First-principles data

compound; symmetry; system; experiment; functional; remark; result
beta-acetonitrile (C2H3N); Cmc21; +4.5% uniaxial strain along [010]; -; rVV10; -; calculated Eg^dir 6.374 eV
HfZr2N2; Immm; -; -; r2SCAN+SOC; -; N(E) within ~0.2 eV of EF 0.449 states/eV per atom
In7NAs6; R3m; on the lattice of In7NP6; -; r2SCAN meta-GGA; -; "average nearest-neighbour interatomic distance 2.469 angstrom; mean distance between the arsenic site and the 4 closest atoms 2.540 angstrom"
Ge2SnC2; Ima2; -; -; PET-MAD-S 1.6 (machine-learned potential); -; frequency of the lowest Γ-point optical mode (negative values denote imaginary frequencies) -26.52 1/cm
Ca4N2Se; Cmcm; at 20 GPa; -; SevenNet-0 (machine-learned potential); -; atomic volume 16.0 Å³/atom
HfTa3Nb2Ru6; P4mm; -; -; r2SCAN meta-GGA; -; E_f -0.40 eV/atom
CaMn2As2; P4/nmm; -; -; r2SCAN meta-GGA; not the ground state; atomic volume 20.7 Å³/atom
Ga2AlB2As5; R3m; R3m atomic arrangement with 40% mixed pairs; -; HSE06 hybrid DFT; -; "a 3.756 angstrom; lattice constant c 46.68 angstrom; mass per unit volume 4.915 g/cm^3; average nearest-neighbour interatomic distance 2.236 angstrom"
Ir3Pt; I4/mmm; -; -; PET-OMat-S (machine-learned potential); -; atomic volume 14.8 Å³/atom
Hf2Sn3Te10; P-3m1; biaxial ε∥ = -2%, (0001) plane; -; rev-vdW-DF2; -; atomic volume 31.0 Å³/atom
AgI3; R-3m; at a pressure of 4.5 GPa; -; MS0; -; atomic volume 33.6 Å³/atom
InAlSb2; R3m; biaxial ε∥ = +2%, (0001) plane; -; DFT (PBEsol); doubtful: the gap is so narrow that the bands may be inverted; hole conductivity effective mass (directional harmonic mean) 0.267 m₀
Cr2MoAg12; I4/m; -; -; MVS; -; "N(E) within ~0.4 eV of EF 0.496 states/eV per atom; spin polarization near the Fermi level 21.94 %; maximum site-projected spin moment 4.012 Bohr magnetons"
Sc2Sn; P4/nmm; -; -; OFR2; -; N(E) within ~0.2 eV of EF 0.696 states/eV per atom
TaVMn; Imma; -; -; DFT (PBEsol); -; N(E) within ~0.2 eV of EF 1.068 states/eV per atom
Zr2NbWS8; Imm2; -; -; r2SCAN+D3(BJ); -; N(E) within ~0.4 eV of EF 0.261 states/eV per atom
Hf2TiS6; C2/m; -; -; rev-vdW-DF2; -; atomic volume 21.0 Å³/atom
HgO; P3221; -1% uniaxial strain parallel to [11-20]; unstrained HgO (Imm2): volume = 16.13 Å³/atom (diffraction); r2SCAN+D3(BJ); -; atomic volume 16.2 Å³/atom
Sb2InSe4Cl; C2/m; -; -; vdW-DF3-opt2; -; atomic volume 25.5 Å³/atom
ZrNiGa; P63/mmc; -; -; optB88-vdW; -; N(E) within ~0.2 eV of EF 0.954 states/eV per atom
Rb2Sc2Sb2S; I4/mmm; at the lattice parameters of Rb2Sc2Bi2S; -; DFT (PBEsol); -; N(E) within ~0.2 eV of EF 0.273 states/eV per atom
KLiZn3O4; Cm; (001) biaxial strain, ε∥ = +1.5%, ε⊥ = 0; -; PET-MAD-S 1.6 (machine-learned potential); -; "elastic strain energy 3.423 meV per atom; average in-plane stress (σxx + σyy)/2 (tensile > 0) 2.904 GPa"
CSe2; Pa-3; at a pressure of 2 GPa; -; HSEsol; -; average electron effective mass 1.28 m₀
Ti2SiC; P63/mmc; -; -; vdW-DF3-opt1; -; atomic volume 12.7 Å³/atom
GdAlH6; R-3m; -; -; PBEsol+U+SOC; -; average electron effective mass 0.26 m₀
Fe2Co; P-3m1; -; -; DFT (PBEsol); -; "N(E) within ~0.2 eV of EF 0.710 states/eV per atom; Fermi velocity averaged over the Fermi surface 3.877 10⁵ m/s; spin polarization near the Fermi level -44.29 %; maximum site-projected spin moment 2.500 Bohr magnetons; magnetocrystalline anisotropy energy (positive for an easy axis) 0.075 meV per atom; volumetric magnetocrystalline anisotropy Kmc (positive for easy axis, negative for easy plane) 1.094 MJ/m³"
Fe3Ni2; P4/mmm; -; Fe0.6Ni0.4 (alloy, Fm-3m): ordered moment = 2.44 μB (polycrystal, for Fe, 298 K, disordered, neutron scattering); MGGAC; -; "N(E) within ~0.2 eV of EF 0.674 states/eV per atom; spin polarization near the Fermi level -62.49 %; maximum site-projected spin moment 2.968 Bohr magnetons"
In5P2As3; I-4m2; -; -; PET-MAD-S 1.6 (machine-learned potential); -; atomic volume 27.3 Å³/atom
URh2Sn2; I4/mmm; -; -; DFT (PBEsol); not the ground state; "N(E) within ~0.4 eV of EF 1.780 states/eV per atom; maximum site-projected spin moment 2.425 Bohr magnetons"
Ti5In2Sn; I4/mmm; -; -; DFT (PBEsol); -; calculated band gap 0.00 eV
C10H8N2S2; P21/c; -; -; GW (G₀W₀@r2SCAN); -; calculated band gap 4.92 eV
D019 Ni3In; -; ε = -2.4% along [0001], all other strain components zero; -; DFT (PBEsol); -; "N(E) within ~0.2 eV of EF 1.073 states/eV per atom; spin polarization near the Fermi level -34.17 %; maximum site-projected spin moment 0.162 Bohr magnetons; elastic strain energy 7.272 meV per atom; uniaxial stress (+ tensile, − compressive) -8.308 GPa"